Computed values

Q: What does DFT (PBE) give for orthorhombic YSc4N5 (Immm) (remark: doubtful: the gap is so narrow that the bands may be crossed or inverted)?
A: The calculated band gap is 0.02 eV.

Q: What does B3LYP give for hexagonal Y2O2S (P-3m1)?
A: The calculated band gap is 4.60 eV.
In the lab, it shows a band gap of 4.8 eV.

Q: What does DFT (PBEsol) give for rhombohedral Si3C (R3m) (-2% uniaxial strain along [0001]) (remark: doubtful: the k-mesh, or the interpolation on it, may be too coarse; without LO-TO splitting)?
A: The highest zone-center phonon frequency is 726 cm⁻¹.

Task: estimate the DFT (r2SCAN) result for monoclinic La2YAlO6 (C2/m).
Answer: calculated smallest direct gap 4.719 eV

Q: What does MACE-MPA-0 (machine-learned potential) give for tetragonal BaCuCoAs2 (I-4m2) (-1% biaxial strain in the (001) plane)?
A: The volume is 20.8 Å³ per atom.

Q: What does HSE06@PBE give for hexagonal NaBeAs (P63/mmc) (started as P63mc)?
A: The calculated band gap is 2.01 eV.

Task: estimate the PET-OMat-S (machine-learned potential) result for cubic MnCoNiGe (F-43m).
Answer: formation energy -0.21 eV per atom

Q: What does DFT (PBE) give for rutile (TiO2) (remark: without LO-TO splitting)?
A: The highest zone-center phonon frequency is 769 cm⁻¹.
Measurements on TiO2 (P42/mnm) find a highest zone-centre phonon of 826 cm⁻¹ (rutile, Raman).

Task: estimate the PET-OMat-S (machine-learned potential) result for hexagonal Cr2CN (P-6m2) (+2.4% biaxial strain in the (10-10) plane).
Answer: volume 8.5 Å³ per atom

Task: estimate the PET-OMAD-S+D3(BJ) (machine-learned potential) result for 3R-WS2 (R3m) (remark: without LO-TO splitting).
Answer: highest zone-center phonon frequency 431 cm⁻¹
Measurements on WS2 (P63/mmc) find a highest zone-centre phonon of 438 cm⁻¹ (at 300 K, by infrared reflectance, on a pressed pellet).

Task: estimate the rSCAN result for AlB2-type NbB2 (P6/mmm) (at 2.5 GPa).
Answer: density of states within about 0.2 eV of the Fermi level 0.324 states/eV per atom and mean Fermi velocity 8.604 10⁵ m/s

Task: estimate the hybrid DFT (HSE06) result for Pb2ZrTiO6 (Pmm2).
Answer: calculated band gap 3.43 eV

Q: What does MACE-MPA-0 (machine-learned potential) give for tetragonal PbZrO2Se (P4/mmm) (at 10 GPa) (remark: without LO-TO splitting)?
A: The highest zone-center phonon frequency is 471 cm⁻¹.

Task: estimate the PBE+D3(BJ) result for CdI2-type PtSe2 (-3% uniaxial strain along [1-100], other dimensions held).
Answer: lowest optical phonon at the zone centre (negative if imaginary) 159.2 cm⁻¹

Q: What does DFT (PBEsol) give for Ba2SrTi3O9 (Pmm2) (remark: doubtful: the cell's symmetry or starting geometry may have kept it from a lower structure)?
A: The calculated smallest direct gap is 2.308 eV.

Q: What does DFT (PBEsol) give for tetragonal ordered InP0.5As0.5 (P-4m2) (at 2 GPa)?
A: The lowest optical phonon at the zone centre (negative if imaginary) is 59.61 cm⁻¹.

Task: estimate the DFT (PBE) result for tetragonal CsBrF (I4/mmm) (-1.5% biaxial strain in the (001) plane).
Answer: calculated smallest direct gap 2.414 eV

Q: What does DFT (PBEsol) give for CuAu-type In0.5Ga0.5P?
A: The calculated band gap is 0.89 eV.
Experimentally, In0.5Ga0.5P (phase not stated) has a band gap of 1.8 eV.

Q: What does DFT (PBE) give for tetragonal Fe2CoPt5Ni2 (P4mm)?
A: The formation energy is -0.16 eV per atom.

Task: estimate the r²SCAN+rVV10 result for hexagonal HfSe2 (P63/mmc).
Answer: calculated band gap 0.21 eV
In experiments on HfSe2 (CdI2 type, P-3m1), the band gap is 1.13 eV (indirect, optical absorption).

Q: What does DFT (PBEsol) give for orthorhombic YAlPAs (Pmm2)?
A: The density is 3.505 g/cm³, the mean distance to the nearest neighbour is 2.501 Å, the lattice constant a is 4.075 Å, the lattice constant b is 4.155 Å, the lattice constant c is 6.206 Å and the mean distance from the Y site to its 4 nearest neighbours is 2.715 Å.

Task: estimate the DFT (PBEsol) result for cubic PtNiAuZn (F-43m) (remark: doubtful).
Answer: density of states within about 0.2 eV of the Fermi level 0.604 states/eV per atom

Task: estimate the DFT-LDA result for tetragonal VMoO5 (P4/n) (+1.2% shear strain between [001] and [110]).
Answer: density of states within about 0.4 eV of the Fermi level 0.233 states/eV per atom, spin polarisation near the Fermi level 24.87 % and largest spin moment on one atom 0.603 μB
Experimentally, unstrained VMoO5 (P4/n) has an ordered moment of 0.41 μB (for V, 2 K, neutron powder diffraction).

Q: What does DFT (PBEsol) give for orthorhombic ZrSi2O6 (C222) (-2% uniaxial strain along [010])?
A: The lattice constant a is 5.201 Å, the lattice constant b is 9.721 Å, the lattice constant c is 6.079 Å, the density is 2.630 g/cm³, the mean distance to the nearest neighbour is 1.658 Å and the shortest distance from Zr to its first shell of neighbours is 1.945 Å.

Task: estimate the hybrid DFT (HSE06) result for A-La2O3 (+2% biaxial strain in the (0001) plane).
Answer: calculated band gap 5.05 eV
Experimentally, unstrained La2O3 (P-3m1) has a band gap of 6.0 eV.

Q: What does DFT (PBEsol) give for a sheet of Sn3Se5S (remark: doubtful)?
A: The ionization potential is 6.19 eV.

Q: What does DFT (PBE) give for cubic perovskite CsCaBr3?
A: The volume is 38.3 Å³ per atom.

Task: estimate the HSE06@PBE result for orthorhombic Rb2S3 (Cmc21) (+1% biaxial strain in the (100) plane).
Answer: calculated band gap 2.33 eV

Q: What does DFT (PBE) give for trigonal Pb6S5Se (P-3m1) (-2.4% biaxial strain in the (0001) plane)?
A: The strain normal to the (0001) plane is 2.370 %.

Q: What does HSE06@PBE give for rhombohedral ordered Ga0.5Al1.5O3 (R-3)?
A: The calculated band gap is 6.30 eV.
In the lab, Ga0.5Al1.5O3 (alloy, R-3c) shows a band gap of 7.88 eV (film, XPS energy-loss onset).

Q: What does DFT (PBEsol) give for hexagonal ZrN (P63/mmc) (-0.8% biaxial strain in the (0001) plane) (remark: doubtful)?
A: The mean Fermi velocity is 4.829 10⁵ m/s.

Q: What does DFT (PBE) give for alpha-Ti (P63/mmc)?
A: The volume is 17.4 Å³ per atom.
Experimentally, Ti (P63/mmc) has a volume of 17.66 Å³/atom (diffraction).